First-principles data

DFT (r2SCAN) predicts that tetragonal MnLaGe (P4/nmm, tetragonal) (+2% uniaxial strain along [001]) (remark: doubtful: it relaxed to a cell whose proportions differ from the given one's by over 8%) has a net spin moment of 1.29 Bohr magnetons per atom. DFT (r2SCAN) gives trigonal NbTaTi (P3m1, trigonal) a θ$_{D}$ from the mean sound velocity of 285.2 K. When NbTaTi (alloy, Im-3m) is measured, the Debye temperature is 222 K (calorimetric, T³ term of normal-state heat capacity).